Computed values

Formula & Space group & System & Functional & Remark & Result & experiment \\
\hline
Zn4SiGe3O12 & Cm & - & rigid-ion Morse (force field) & - & mean atomic volume 13.4 Å^3/atom & - \\
Al$_{6}$NiCo$_{5}$ & P2/m, No. 10 & (100) slab, d$_{slab}$ = 6.0 Å & r2SCAN+rVV10 & doubtful: it includes the strain energy of another functional's geometry & surface energy per unit area 2.55 J m⁻² & - \\
Pd4P & I41/a & - & PET-OMAD-S (machine-learned potential) & - & E$_{f}$ -0.44 eV atom⁻¹ & - \\
Si$_{4}$C & I4$_{1}$/amd, No. 141 & - & HSE06 hybrid DFT & - & average DOS within approximately ±0.2 eV of the Fermi level 0.039 states/eV per atom & - \\
SnCdNaKS$_{4}$ & I$\bar{4}$, No. 82 & Au$_{Cd}$, 1/4 substitution & HSE06 hybrid DFT & doubtful & calculated maximum gap around the Fermi energy 1.126 eV & - \\
Al$_{3}$Ni$_{2}$Ru & P$\bar{3}$m1, No. 164 & Si$_{Al}$ (next to 6 Ni and 2 Ru), 1/18 substitution & DFT (PBEsol) & - & average DOS within approximately ±0.4 eV of the Fermi level 0.515 states/eV per atom & - \\
Mo$_{2}$BiYN$_{6}$ & C2/c, No. 15 & - & PET-MAD-S 1.6 (machine-learned potential) & - & mean atomic volume 15.5 Å^3/atom & - \\
GaRh$_{3}$ & Pm$\bar{3}$m, No. 221 & (111) slab, d$_{slab}$ = 8.8 Å & r2SCAN meta-GGA & - & average DOS within approximately ±0.2 eV of the Fermi level 1.137 states/eV per atom & - \\
Ag8Ge & - & (100) film, about 9 Å thick, with Au for the outermost Ag & DFT (PBEsol) & - & mean nearest-neighbour (NN) spacing 2.736 Å; vertical distance between the top and bottom atoms 7.007 Å; shortest interatomic distance between a substituted site and the remainder of the film 2.625 Å & - \\
Pt$_{3}$Fe$_{3}$V$_{2}$ & Pmmm, No. 47 & neutral vanadium-on-iron antisite (site 1 of 3), 32-atom supercell, elemental reference states & BEEF-vdW & doubtful: it includes the strain energy of another functional's geometry & formation energy 0.49 eV & - \\
OsRb$_{2}$O$_{4}$ & I$\bar{4}$2m, No. 121 & (101) slab, d$_{slab}$ = 5.1 Å & DFT (PBEsol) & - & IP 3.75 eV & - \\
Ag$_{2}$CaS$_{2}$ & P$\bar{3}$m1, No. 164 & (10$\bar{1}$1) slab, d$_{slab}$ = 9.5 Å & HSE06 hybrid DFT & - & surface energy per unit area 0.33 J m⁻² & - \\
SnCo & P6$_{3}$/mmc, No. 194 & (10$\bar{1}$0) slab, d$_{slab}$ = 13.3 Å & DFT (PBEsol) & - & average DOS within approximately ±0.2 eV of the Fermi level 1.042 states/eV per atom & - \\
chalcopyrite copper gallium telluride & - & - & r2SCAN meta-GGA & - & a-axis lattice constant 6.036 Å; c lattice constant 12.00 Å & a = 6 Å (chalcopyrite, 300 K) \\
CdI$_{2}$ (cadmium iodide) & R$\bar{3}$m, No. 166 & - & HISS & - & calculated direct band gap 3.837 eV; m$_{h}$* (harmonic average over directions) 0.844 m₀ & CdI2 (P63mc): smallest direct gap = 3.8 eV (at an unstated temperature, by optical reflectivity, on a single crystal) \\
Sn$_{2}$Pb$_{5}$Se$_{7}$ & C2/m, No. 12 & (010) slab, d$_{slab}$ = 13.4 Å & MS0 & - & IP 4.31 eV & - \\
GaCo$_{3}$N & R$\bar{3}$m, No. 166 & C$_{N}$, 1/7 substitution & DFT (PBEsol) & - & average DOS within approximately ±0.4 eV of the Fermi level 0.794 states/eV per atom; spin polarisation in the vicinity of the Fermi level -20.39 %; total spin moment m$_{s}$ of the cell 15.54 Bohr magnetons; highest spin moment of any atom 0.761 Bohr magnetons & - \\
orthorhombic lanthanum titanium trioxide & - & F$_{O}$ (5-fold site), 4.17% F doping & DFT-LDA & - & average DOS within approximately ±0.4 eV of the Fermi level 0.473 states/eV per atom & - \\
Sb$_{3}$AsSe$_{6}$ & P2$_{1}$/m, No. 11 & two-dimensional crystal, 2 ML & HISS & - & IP 5.38 eV & - \\
CaSb & P6$_{3}$/mmc, No. 194 & - & DFT (PBEsol) & - & E$_{f}$ -0.91 eV atom⁻¹ & - \\
Co2Ni8Zn & C2/m & - & HSE06 hybrid DFT & doubtful: it includes the strain energy of another functional's geometry & E$_{f}$ -0.08 eV atom⁻¹ & - \\
pyrite-type SiN$_{2}$ & - & Se$_{N}$, 1/16 substitution & mBJ & - & total spin moment m$_{s}$ of the cell 1 Bohr magnetons; highest spin moment of any atom 0.352 Bohr magnetons & - \\
Au$_{4}$PtPdCa & I$\bar{4}$m2, No. 119 & - & MACE-MPA-0 (machine-learned potential) & - & transverse sound velocity v$_{t}$ of the polycrystalline aggregate 1.415 km s⁻¹; Debye temperature from elastic wave velocities 177.8 K & - \\
ScIn3Al4N8 & P3m1 & Cd substituting for Al (site 2 of 4), 25% Cd & DFT (PBEsol) & doubtful: the cell isn't fully relaxed & total spin moment m$_{s}$ of the cell 0.436 Bohr magnetons; highest spin moment of any atom 0.238 Bohr magnetons & - \\